Calculated properties

Br$_{4}$Si (I$\bar{4}$2m, No. 121), pressurized to 1 GPa / HSE06+D3 / calculated bandgap 5.42 eV
Ti3W3Ge2Si (P-62m) / PBEsol / density of electronic states g(E) within roughly 0.2 eV on either side of the Fermi level 0.819 states/eV per atom
LaAu3B (Pm-3m) / PBEsol (remark: without LO-TO splitting) / highest Γ-point phonon frequency 284 cm⁻¹
Bi$_{2}$GeO$_{5}$ (Cmc2$_{1}$, No. 36), (001) in-plane biaxial strain of +3% / PET-MAD-S 1.6 (machine-learned potential) / ΔE vs. the undeformed cell 12.79 meV/atom / mean biaxial stress (tension positive) 4.329 GPa
AuCuV$_{2}$ (P4/mmm, No. 123) / MACE-MPA-0 (machine-learned potential) / E$_{form}$ 0.12 eV per atom
Au5InP (P4/mmm) / PBEsol / density of electronic states g(E) within roughly 0.2 eV on either side of the Fermi level 0.344 states/eV per atom
BeTe (F-43m), +3.38% shear strain between [110] and [001] / LDA / calculated lowest direct bandgap 3.185 eV; vs experiment: unstrained BeTe (F-43m): smallest direct gap = 4.1 eV (298 K)
D022 Al$_{3}$Nb, (110) in-plane biaxial strain of -1.6% / r2SCAN / average volume per atom 15.3 Å³/atom
GeMoN$_{4}$Na$_{2}$ (I$\bar{4}$, No. 82) / MACE-MPA-0 (machine-learned potential) (remark: without LO-TO splitting) / highest Γ-point phonon frequency 819 cm⁻¹
LaO$_{3}$P (R3m, No. 160), at the lattice parameters of LaAsO$_{3}$ / PBEsol+D3(BJ) / calculated bandgap 2.99 eV
Cs4KClI4 (Immm) / PBEsol (remark: doubtful) / reciprocal of the direction-averaged inverse hole effective mass 1.671 mₑ
Fr$_{2}$H$_{6}$K$_{3}$Rb (Cm, No. 8) / r2SCAN+D3(BJ)-ATM+SOC / calculated lowest direct bandgap 2.726 eV
CdMgO$_{4}$Zn$_{2}$ (I$\bar{4}$m2, No. 119), +3% biaxial (001) strain at constant perpendicular cell length / TASK / calculated lowest direct bandgap 3.268 eV
GeO$_{7}$SiSnTi (P1, No. 1) / MACE-MPA-0 (machine-learned potential) / E$_{form}$ -2.37 eV per atom
Zr2CS (R3m) / PBEsol (remark: without LO-TO splitting) / highest Γ-point phonon frequency 577 cm⁻¹
AlGaSb$_{2}$ (R3m, No. 160) / PET-OMat-S (machine-learned potential) (remark: without LO-TO splitting) / highest Γ-point phonon frequency 316 cm⁻¹
BaMgZn$_{2}$ (Fm$\bar{3}$m, No. 225) / HSE12s / calculated bandgap 0.00 eV
AsGaPt$_{2}$Zr$_{2}$ (I$\bar{4}$2d, No. 122) / PET-OMat-S (machine-learned potential) / average volume per atom 20.0 Å³/atom
CrTi$_{2}$ (Cmcm, No. 63), (001) in-plane biaxial strain of -0.5% / r2SCAN / longest Cr bond length in the first coordination shell 2.454 Å / ε$_{zz}$ (z normal to the (001) plane) 0.486 %
Ir2Rh2Cu (Cm) / HSE06 / polycrystalline shear wave velocity 3.102 km/s / elastic Debye temperature θ$_{D}$ 433.2 K
AlAuZr (P$\bar{6}$m2, No. 187) / MACE-MPA-0 (machine-learned potential) / B$_{0}$ 120 GPa
AlB$_{2}$InN$_{4}$ (Pm, No. 6) / HSE06 / calculated lowest direct bandgap 3.502 eV
cubic perovskite Cl$_{3}$CsMg / HSE06 / calculated lowest direct bandgap 5.729 eV; vs experiment: Cl3CsMg (P63/mmc): band gap = 8.5 eV
Cd$_{5}$PbSe$_{6}$ (C2/m, No. 12) / r2SCAN / average volume per atom 24.0 Å³/atom
LaIBr2 (Cmc21) / rev-vdW-DF2 / E$_{form}$ -2.21 eV per atom
AsMg$_{2}$P$_{3}$Si$_{2}$ (C2, No. 5) / PBEsol / reciprocal of the direction-averaged inverse hole effective mass 0.310 mₑ / G$_{Hill}$ 30.52 GPa / VRH Young's modulus 80.23 GPa / highest Gamma-point phonon wavenumber of the calculated cell 474.1 cm⁻¹ / excess enthalpy over a mechanical mixture of I$\bar{4}$2d MgSiP$_{2}$ and I$\bar{4}$2d MgSiAs$_{2}$ 2.317 meV/atom / polycrystalline Poisson's ratio ν (Hill average) 0.315
BaO$_{2}$Zn (Cmcm, No. 63) / PET-OMAD-S (machine-learned potential) / average lattice thermal conductivity at room temperature 3.807 W m⁻¹ K⁻¹ / average lattice thermal conductivity of the isotopically pure crystal at room temperature 3.827 W m⁻¹ K⁻¹
GdPdSb (F-43m) / r2SCAN / E$_{form}$ -1.20 eV per atom
Li2SnS3 (Imm2) / PBEsol / static relative permittivity 7.8
Al$_{4}$CoPt$_{2}$ (R$\bar{3}$m, No. 166), (0001) in-plane biaxial strain of -1.2% / LDA / density of electronic states g(E) within roughly 0.2 eV on either side of the Fermi level 0.188 states/eV per atom
GaInO$_{8}$V$_{2}$ (C2/m, No. 12) / r2SCAN / mean In-site bond distance (CN = 6) 2.170 Å
Mg2Cd3SSe4 (Imm2) / PBEsol (remark: doubtful) / direction-averaged optical dielectric constant 6.056 / directionally averaged long-wavelength refractive index 2.461